Computed values

## AgInO in P4/mmm
WC results
remark: without LO-TO splitting
maximum zone-center phonon frequency (no LO-TO splitting): 337 cm⁻¹

## Ti3HfCN in Amm2
PET-OMAD-S (machine-learned potential) results
remark: without LO-TO splitting
maximum zone-center phonon frequency (no LO-TO splitting): 664 cm⁻¹

## yttrium orthoaluminate in R32
SCAN results
remark: without LO-TO splitting
maximum zone-center phonon frequency (no LO-TO splitting): 721 cm⁻¹

## NaYAsBr in R3m, at 4 GPa
PET-OMAD-S (machine-learned potential) results
remark: without LO-TO splitting
maximum zone-center phonon frequency (no LO-TO splitting): 221 cm⁻¹

## CsMgF3 in Pm-3m
DFT-r2SCAN results
remark: without LO-TO splitting
maximum zone-center phonon frequency (no LO-TO splitting): 303 cm⁻¹

## 2H-gallium arsenide
DFT-PBE results
remark: without LO-TO splitting
maximum zone-center phonon frequency (no LO-TO splitting): 258 cm⁻¹
expt.: GaAs (P63mc): highest zone-centre phonon = 267 cm⁻¹ (nanostructure, Raman scattering at room temperature)

## Ga4Cu4NiPd in P4mm
SevenNet-0 (machine-learned potential) results
remark: doubtful: it relaxed to a cell whose proportions differ from the given one's by over 8%; without LO-TO splitting
maximum zone-center phonon frequency (no LO-TO splitting): 236 cm⁻¹

## BaAlGe in P-6m2
PET-OMAD-S (machine-learned potential) results
remark: without LO-TO splitting
maximum zone-center phonon frequency (no LO-TO splitting): 337 cm⁻¹